compound; symmetry; case; functional; remark; result; observed
Pd₃PtSr₂As₄; #8; (001)-plane biaxial strain: +1.2%; PBE; -; "maximum distance from Pt to its first-shell neighbors 2.624 Å; relative change in the (001) interplanar spacing -0.981 %"; -
Pt₃Cs₂S₂Se₂; #42; ε = +3% along [100], all other strain components zero; LDA; -; directionally averaged hole effective mass (harmonic mean) 1.122 mₑ; -
Al₂GaYN₄; #111; -; revPBE; -; computed E_g 1.8 eV; -
TaBGe₂; #160; keeping the VBGe₂ lattice; LDA; -; "electronic density of states near the Fermi level (within about 0.2 eV) 0.486 states/eV per atom; mean Fermi velocity ⟨v_F⟩ 5.618 10⁵ m/s"; -
anatase-type ZrO₂; #141; -; LDA; -; computed E_g 3.9 eV; ZrO2 (P21/c): band gap 5.5 eV
Ni₉Mn₃Tm₂P₇; #174; -; PBE; -; formation energy from the elements -0.7 eV atom⁻¹; -
SnPS3; P21/c; +1.5% biaxial strain in the (001) plane; WC; doubtful: it includes the strain energy of another functional's geometry; total energy per atom referenced to zero strain 5.033 meV/atom; -
Zn₃CdS₃Se; #156; keeping the MgZn₃S₃Se lattice; PBEsol; without LO-TO splitting; highest-frequency Γ mode without LO–TO splitting 348 cm^-1; -
TiZrPb₂O₆; #25; (001)-plane biaxial strain: +0.5%; r2SCAN; -; volume per atom 14 Å³/atom; -
PbF₂; #225; under +4.5% shear between [110] and [001]; PBE; without LO-TO splitting; highest-frequency Γ mode without LO–TO splitting 241 cm^-1; unstrained PbF2 (Fm-3m): highest zone-centre phonon 257 cm⁻¹ (300 K, Raman scattering)
CuPdAgIn; F-43m; -; PBEsol; -; lowest ω_opt(Γ) (< 0 if imaginary) 119.8 cm^-1; -
ScCuF₂Cl₂; #99; -; LDA; -; formation energy from the elements -2.4 eV atom⁻¹; -
Li₂AgSb; #225; -; HSEsol; -; computed E_g 0.0 eV; -
ZrHfMg₂O₆; #225; -; r2SCAN; -; computed E_g 1.5 eV; -
LuLaO₃; #156; -; PBEsol; -; computed E_g (direct) 3.716 eV; LuLaO3 (perovskite, Pnma): optical gap 5.6 eV
Ni₃CoGe₂Si₂; #99; uniaxial [001] strain of +1.6%; PBEsol; -; volume per atom 12 Å³/atom; -
Cr₃Si; #223; -; r2SCAN; -; "ν_H 0.237; v_L (polycrystal) 8.547 km/s; transverse sound velocity v_t of the polycrystalline aggregate 5.018 km/s; Debye temperature (elastic) 739.4 K"; "Poisson's ratio 0.286; Cr3Si (Pm-3n): Debye temperature 439 K (film, Bloch-Grüneisen fit with parallel resistor, resistivity fit)"
CrI3; -; sheet; RPBE; -; maximum local spin moment 3.373 Bohr magnetons; -
W2TeO9; Cmmm; -; HSE06@PBE; -; computed E_g (direct) 3.240 eV; -
MgSnO2; P4/nmm; -; SevenNet-l3i5 (machine-learned potential); -; ΔE relative to the Imma configuration 7.634 meV/atom; -
TiMo2SnSe8; C2/m; -; PET-MAD-S 1.6 (machine-learned potential); -; volume per atom 24 Å³/atom; -
W2V2S7Se; Pm; -; r2SCAN+rVV10; -; electronic density of states near the Fermi level (within about 0.4 eV) 0.418 states/eV per atom; -
AlGaIn₂O₆; #8; uniaxial [010] strain of +1.5%; LDA; doubtful; directionally averaged hole effective mass (harmonic mean) 2.165 mₑ; -
GeSiCSn; #156; -; PBEsol; -; formation energy from the elements 0.5 eV atom⁻¹; -
Mn₂Sr₃Ba₃N₆; #174; (0001)-plane biaxial strain: +1.5%; PBEsol; -; "lattice constant a 8.031 Å; cell length c 5.264 Å; mass per unit volume 4.906 g/cm^3; mean nearest-neighbour distance 2.130 Å; shortest Mn nearest-neighbour distance 1.700 Å; maximum distance from Mn to its first-shell neighbors 1.720 Å"; -
tetragonal BiOI; P4/nmm; -; PBE+D3(BJ); -; "lattice constant a 4.005 Å; cell length c 9.129 Å; mass per unit volume 7.981 g/cm^3; mean nearest-neighbour distance 2.694 Å"; a = 3.984, c = 9.128 Å (tetragonal), density 7.922 g/cm³
WC-type NbN; P-6m2; +0.5% uniaxial strain along [0001]; r2SCAN; without LO-TO splitting; highest-frequency Γ mode without LO–TO splitting 526 cm^-1; -
ordered ZnS₀.₅Se₀.₅; #115; -; PET-OMat-S (machine-learned potential); -; relative energy vs. the Pmn21 polymorph -2.64 meV/atom; -
wurtzite AlP; P63mc; -3.6% biaxial strain in the (11-20) plane; GW (G₀W₀@LDA); -; computed E_g 2.0 eV; unstrained AlP (zincblende, F-43m): band gap 2.42 eV (300 K, indirect)
VTl₃Ca₂O₆; #70; -; r2SCAN; -; net spin moment 0.0 μB per atom; -
ordered Ge₀.₇₅Si₀.₂₅; #115; ε = +1.5% along [100], all other strain components zero; PBE; -; "total energy per atom referenced to zero strain 2.265 meV/atom; uniaxial tensile stress (negative in compression) 2.051 GPa"; -
MnGeO₃ ilmenite; -; -; PBE; -; "mass per unit volume 5.412 g/cm^3; mean nearest-neighbour distance 1.941 Å; lattice constant a 5.070 Å; cell length c 14.52 Å; ⟨d⟩ from the Ge site to its 6 NNs 1.938 Å"; "a = 5.015, c = 14.324 Å (X-ray diffraction); MnGeO3 (orthopyroxene, Pbca): density 4.777 g/cm³ (calculated from lattice constants, X-ray diffraction)"